Calculated properties

Compound, Space group, System, experimental value, Method, Remark, Result
HfSSe, C2/m, "2D sheet, 2 layers", -, r2SCAN+D3(BJ), -, valence band maximum below the vacuum level 6.1 eV
BiSbSeTe2, R3m, "2D sheet, 3 layers", -, HSE06@PBE, doubtful, valence band maximum below the vacuum level 4.8 eV
Sb4SeS3I4, Pm, -, -, r2SCAN+rVV10, doubtful: it includes the strain energy of another functional's geometry, enthalpy of formation -0.5 eV/atom
ordered Sn0.5Ge0.5S0.5Se0.5, R3m, -, -, r²SCAN, -, a-axis length 3.981 Å; length of lattice vector c 21.55 Å; density 5.093 g/cm3; mean nearest-neighbour distance 2.675 Å; smallest interatomic separation 2.654 Å
δ-NbNi3, -, -, volume 12.32 Å³/atom (diffraction), GGA-PBEsol, -, cell volume per atom 12 Å3/atom
CoAg(11-20), P-6m2, 8.0 Å film, -, GGA-PBEsol, -, magnetization M 0.9 μ_B/atom
SnGeSi4, Cm, -, -, AM05, doubtful: it includes the strain energy of another functional's geometry, enthalpy of formation 0.1 eV/atom
ordered Zr0.5Ti0.5O2(100), I-4m2, 3.9 Å film, "bulk Zr0.5Ti0.5O2 (alloy, Pbcn): band gap 3.65 eV (diffuse reflectance at room temperature)", HSE, -, calculated Eg 5.3 eV
hercynite (FeAl2O4), -, "neutral vacant iron site, 28-atom cell", -, GGA-PBE, -, average outward breathing displacement of the defect's nearest neighbours 0.057 Å; displacement d_max of the most displaced host atom 0.093 Å
cristobalite-type BPO4, I-4, "Si substituting for B, 1 in 5", -, PBE0, -, calculated widest gap in the density of states around EF 6.504 eV; calculated HOMO-LUMO energy gap ΔEHL 1.924 eV; net spin magnetic moment per cell 1 Bohr magnetons; largest atomic spin magnetic moment 0.268 Bohr magnetons
ScAlO3(11-20), R3c, 10.2 Å film, -, SevenNet-0 (machine-learned potential), -, surface formation energy 1.4 J m⁻²
TaN, P-3m1, "neutral N vacancy, 36-atom cell", -, GGA-PBEsol, -, density of states within about 0.4 eV of the Fermi energy 0.344 states/eV per atom